DFT results

Crystal & Symmetry & System & Functional & Remark & Result & lab value \\
\hline
lithium magnesium iodide (Li$_{6}$MgI$_{8}$) & No. 225 & - & PET-MAD-S 1.6 (machine-learned potential) & without LO-TO splitting & highest optical phonon frequency at Γ 296 cm-1 & - \\
cerium zirconium oxide (Ce$_{2}$ZrO$_{6}$) & No. 164 & +0.8% (0001) biaxial strain & GGA-PBE & - & mean atomic volume 12.9 Å3/atom & - \\
Zn4SiGe3N8 & P1 & - & GGA-PBE & - & formation energy per atom -0.23 eV atom⁻¹ & - \\
yttrium scandium gallium nitride (YSc$_{2}$GaN$_{4}$) & No. 139 & - & GGA-PBE & - & m$_{e}$* 0.31 m_e & - \\
indium lithium oxide (InLiO) & No. 123 & - & WC & - & lowest zone-center optical phonon frequency (negative if imaginary) 79.04 cm-1 & - \\
GeSSe & No. 12 & - & DFT-LDA & - & Voigt–Reuss–Hill shear modulus 21.74 GPa; Hill Young's modulus E$_{H}$ 55.36 GPa; Poisson's ratio (Hill) 0.273 & - \\
alpha-GeSe & Pnma & +0.75% uniaxial strain along [001] & LDA (VWN) & - & theoretical band gap 0.76 eV & unstrained GeSe (orthorhombic, Pnma): band gap 1.14 eV (single crystal) \\
rock salt CsCl & - & at a pressure of 3 GPa & PET-MAD-S 1.6+D3(BJ) (machine-learned potential) & without LO-TO splitting & highest optical phonon frequency at Γ 145 cm-1 & CsCl (Pm-3m): highest zone-centre phonon 101 cm⁻¹ (film, far-infrared transmission) \\
tin oxide (SnO) & No. 31 & uniaxial [001] strain of -0.5% & PBE0@PBE & - & theoretical band gap 2.65 eV & unstrained SnO (P4/nmm): band gap 0.7 eV (indirect, optical absorption) \\
perovskite NiKF$_{3}$ & - & uniaxial [110] strain of +2.4%, laterally clamped & GGA-PBE & - & average distance from each atom to its closest neighbor 2.205 Å; distance from potassium to the closest atom in its first coordination shell 2.867 Å; distance from potassium to the furthest atom in its first coordination sphere 2.936 Å & - \\
rock-salt SrTe & Fm-3m & +1.6% biaxial strain in the (001) plane, other dimensions held & GGA-PBE & - & theoretical band gap 2.19 eV & unstrained SrTe (Fm-3m): smallest direct gap 3.6 eV (optical spectroscopy) \\
intermetallic Mo$_{2}$RhNiAl$_{4}$ & No. 166 & at a pressure of 12 GPa & revPBE & - & D(E) averaged from about 0.2 eV below to about 0.2 eV above E$_{F}$ 1.052 states/eV per atom & - \\